First-principles data

Q: What does DFT (PBE) give for NiAs-type molybdenum mononitride (space group P6₃/mmc, no. 194) (+1.5% (0001) biaxial strain)?
A: The cell volume per atom is 10.3 Å3/atom.
Experiment gives unstrained MoN (P63mc) a volume of 10.01 Å³/atom (diffraction).